Zn2Ga2N2SO [Pm] by MS1 => average volume per atom 13.5 Å^3/atom
C4H4N8O2 [P21/c], at 6 GPa by r2SCAN+D4 => average volume per atom 8.2 Å^3/atom; vs experimental value: C4H4N8O2 (P21/c) at ambient pressure: volume 10.03 Å³/atom (153 K, diffraction)
Ga2SeS [#160] by r2SCAN+rVV10 => average volume per atom 23.1 Å^3/atom
Cu7Si2 [#164] by MACE-MPA-0 (machine-learned potential) => average volume per atom 12.0 Å^3/atom
FeCaSb2O6 [#146] by MACE-MPA-0 (machine-learned potential) => average volume per atom 13.7 Å^3/atom
AgTeO3 [#12] by rev-vdW-DF2 => average volume per atom 16.3 Å^3/atom
NbTlNa2O4 [#121], (110) biaxial strain, ε = +1% by MACE-MPA-0+D3(BJ) (machine-learned potential) => average volume per atom 16.9 Å^3/atom
antiperovskite Ba3SnO [Pm-3m], +1.5% biaxial strain in the (001) plane by PET-MAD-S 1.6 (machine-learned potential) => average volume per atom 33.1 Å^3/atom; vs experimental value: unstrained Ba3SnO (Pm-3m): volume 32.34 Å³/atom (diffraction)
Zn2CdTe3 [#156] by DFT-r2SCAN => average volume per atom 30.8 Å^3/atom
strontium dioxide [#139], +2% strain applied along the [100] axis by DFT-PBEsol => average volume per atom 13.7 Å^3/atom; vs experimental value: unstrained SrO2 (I4/mmm): volume 13.76 Å³/atom (diffraction)
MgRb2H4 [#139] by DFT-PBEsol => average volume per atom 16.9 Å^3/atom
TaAuBr6 [#148], at p = 2 GPa by DFT-r2SCAN => average volume per atom 27.0 Å^3/atom
BiAs2InSe2Te4 [#6], (001) biaxial strain, ε = +3% by r2SCAN+rVV10 => average volume per atom 30.0 Å^3/atom
CaCrF6 [Fm-3m] by DFT-r2SCAN => average volume per atom 16.9 Å^3/atom; vs experimental value: CaCrF6 (R-3): volume 14.54 Å³/atom (diffraction)
AlCoRhMn [#131] by DFT (LDA) => average volume per atom 11.9 Å^3/atom
VNi2AgS4 [#111] by PET-OMat-S (machine-learned potential) => average volume per atom 20.9 Å^3/atom
Mg3Pd4Hg2 [P-3m1] by HSEsol => average volume per atom 16.5 Å^3/atom
antiperovskite SnSr3O by optB86b-vdW => average volume per atom 26.8 Å^3/atom
Rh5AgNi [#160] by DFT-PBEsol => average volume per atom 13.5 Å^3/atom
WAs2 [C2/m] by HISS => average volume per atom 15.9 Å^3/atom
Ti3S5 [#15] by WC => average volume per atom 17.5 Å^3/atom
PdV4 [#69], at p = 4 GPa by DFT-HSE06 => average volume per atom 13.2 Å^3/atom
Ti3Ru [Fm-3m], at 5 GPa by AM05 => average volume per atom 14.5 Å^3/atom
GaNi2Mo [#123] by DFT-PBEsol => average volume per atom 12.3 Å^3/atom